Formula & Space group & System & experiment & Method & Remark & Result \\
\hline
gas-phase ligand exchange between Ta(CH3)3Cl2 and SiH2Cl2 to form Ta(CH3)2Cl3 and SiH2ClCH3 & - & - & - & ωB97M-V//ωB97X-D3(BJ) & - & Eckart tunneling correction factor for the highest transition state at 100 °C 1; Eckart tunneling correction factor for the highest transition state at 200 °C 1; Eckart tunneling correction factor for the highest transition state at 300 °C 1; Eckart tunneling correction factor for the highest transition state at 400 °C 1 \\
molybdenum nickel phosphide (MoNiP) & P-62m, hexagonal & r²SCAN geometry & - & HSE06 + Boltzmann transport with a constant mean free path & the same calculation in r2SCAN missed its lab check & weak-field ordinary Hall coefficient at 295 K with the magnetic field along the a axis -6.59 ×10⁻¹⁰ m³/C; initial slope dρ_H/dB of the ordinary Hall resistivity at 295 K for B ∥ c (negative if electron-like) -5.48 ×10⁻¹⁰ m³/C; orientationally averaged weak-field ordinary Hall coefficient at 295 K -6.22 ×10⁻¹⁰ m³/C \\
ruthenium boride (RuB2) & Pmmn, orthorhombic & lattice constants a < c < b & a = 4.646, b = 2.866, c = 4.046 Å (orthorhombic, powder XRD, on the paper's own axes) & r²SCAN & - & lattice constant a 2.868 Å; lattice constant b 4.642 Å; lattice parameter c 4.038 Å \\
dissociation of adsorbed CH3CH2C into CH3CHC* and H* on Al-terminated Al3Ta(110) & - & - & - & harmonic transition-state theory on rev-vdW-DF2 & this method missed its lab check on barriers & log10 k_f(200 °C) in s⁻¹ 2.4; log10 k_f(300 °C) in s⁻¹ 4.2; log10 k_f(400 °C) in s⁻¹ 5.4; 300 °C reverse rate constant per site at unit coverages, log10(k/s⁻¹) 7.1 \\
amorphous mixed oxide of indium, gallium and zinc in the atomic proportions 1:3:2 & - & In atom (bonded to 6 O; 3.20 Å from the defect) at interstitial H (charge -1; as H on metal; nearest metals Zn at 1.8 Å, In at 1.9 Å, Ga at 2.7 Å, In at 3.2 Å and Ga at 3.2 Å) & - & r²SCAN & not checked against measurements; a learned potential made the glass; usually not the lowest form at this charge; without the cell's charged background, about 0.2 eV higher per unit of positive charge; with the core hole its sign may differ & In 1s XPS binding energy shift (initial-state approximation) referenced to the mean of all In sites in the defect-free film 0.08 eV; initial-state chemical shift of the In 1s XPS binding energy from the same atom's defect-free value 0.23 eV \\
Cu2O & Pn-3m & Mn on Cu's site & - & r²SCAN with HSE06 band edges & such peaks were too low in GaN; this method missed its lab check on levels & free-to-bound emission peak (radiative hole capture, initial q = 0) 1.32 eV \\
Σ59 (7-13)[11-2] symmetric tilt grain boundary in rock-salt MgO & - & - & - & PBEsol & not checked against measurements & ideal work of separation 1.63 J m-2 \\
reaction Mo((CH3)3CN)2* → Mo(CH3C(CH2)(CH3)N)((CH3)3CN)* + H* on Mo(111) & - & - & - & r²SCAN+rVV10//rev-vdW-DF2 & the same calculation in rev-vdW-DF2 missed its lab check & E_TS − E_IS, with the adsorbed reactant as initial state 0.83 eV \\